Computed values

Cs$_{4}$EuSi$_{2}$Te$_{6}$ (space group #5)
functional: PBE
computed VBM–CBM gap: 0.41 eV

Ra$_{2}$SiO$_{4}$ (space group #164)
functional: HSE06
computed VBM–CBM gap: 4.76 eV

Cs2PdI4Cl (space group Amm2)
functional: r²SCAN+rVV10
computed VBM–CBM gap: 0.00 eV

Ra₂CdWO₆ (space group P-3m1, trigonal)
functional: r²SCANh
computed VBM–CBM gap: 4.15 eV

HfO$_{2}$ (hafnium oxide) (space group #129)
functional: HSE06
computed VBM–CBM gap: 4.49 eV
observed: HfO2 (phase not stated): band gap = 5.8 eV (approximate)

K$_{2}$Te (potassium telluride) (space group #225)
functional: PBE
computed VBM–CBM gap: 2.14 eV

PbCdOCl$_{2}$ (space group #12)
functional: HSE06
computed VBM–CBM gap: 3.80 eV

K4Te2(CO3) (space group P-3m1)
functional: HSE06
computed VBM–CBM gap: 1.96 eV

NaLiS (sodium lithium sulfide) (space group #198)
functional: r2SCAN
computed VBM–CBM gap: 3.44 eV

Ba$_{3}$PtS$_{5}$ (barium platinum sulfide) (space group #193)
functional: HSE06
computed VBM–CBM gap: 0.61 eV

rock salt PbTe
functional: HSE06
computed VBM–CBM gap: 1.15 eV
observed: band gap = 0.3 eV (approximate)

UMgPt2 (space group Fm-3m), no spin
functional: r2SCAN
computed VBM–CBM gap: 0.00 eV

BeAl2O4 (space group Fd-3m)
functional: PBE0
computed VBM–CBM gap: 9.45 eV
observed: BeAl2O4 (chrysoberyl, Pnma): band gap = 9.0 eV (single crystal)

Rb4BiBr3 (space group P3121)
functional: r²SCAN+rVV10
computed VBM–CBM gap: 0.79 eV

NaSi2BO6 (space group C2)
functional: DD-r²SCANH
computed VBM–CBM gap: 9.54 eV

BeCO$_{3}$ (space group #146)
functional: r²SCAN0
computed VBM–CBM gap: 7.95 eV

MnFeAsO$_{6}$ (space group #113)
functional: r2SCAN
computed VBM–CBM gap: 0.65 eV

ThClF3 (space group P-6m2)
functional: HSE06
computed VBM–CBM gap: 5.95 eV

TlMnF3 (space group Pm-3m)
functional: HSE06
computed VBM–CBM gap: 4.36 eV

Ca$_{3}$Si$_{2}$P$_{4}$ (space group #14)
functional: HSE06
computed VBM–CBM gap: 1.53 eV

CaSnN₂ (space group R-3m, rhombohedral)
functional: evGW0
computed VBM–CBM gap: 2.91 eV
observed: band gap = 2.3 eV (UV-vis diffuse reflectance)

KAgF$_{4}$ (potassium silver fluoride) (space group #140)
functional: HSE06
computed VBM–CBM gap: 3.86 eV

LiCu₂RhCl₆ (space group C2, monoclinic)
functional: HSE06
computed VBM–CBM gap: 2.38 eV

FeSi$_{2}$O$_{5}$(OH) (space group #5)
functional: r²SCAN+U
computed VBM–CBM gap: 2.57 eV

CsBiScF$_{7}$ (cesium bismuth scandium fluoride) (space group #63)
functional: HSE06
computed VBM–CBM gap: 6.56 eV

CsPbSb (cesium lead antimonide) (space group #115)
functional: r²SCAN+rVV10
computed VBM–CBM gap: 0.60 eV

BaTeO4 (space group I41/a)
functional: HSE06
computed VBM–CBM gap: 4.62 eV

MgHfS$_{3}$ (magnesium hafnium sulfide) (space group #70)
functional: HSE06
computed VBM–CBM gap: 2.43 eV

defect chalcopyrite HgAl$_{2}$Se$_{4}$ (space group #82)
functional: r2SCAN
computed VBM–CBM gap: 1.94 eV

CsRbPb$_{2}$I$_{6}$ (cesium rubidium lead iodide) (space group #225)
functional: HSEsol
computed VBM–CBM gap: 1.67 eV

1T-CrTe$_{2}$ (space group #164)
functional: PBE
computed VBM–CBM gap: 0.00 eV

Rb$_{3}$Ba$_{2}$BiI$_{4}$ (rubidium barium bismuth iodide) (space group #10)
functional: r2SCAN
computed VBM–CBM gap: 1.34 eV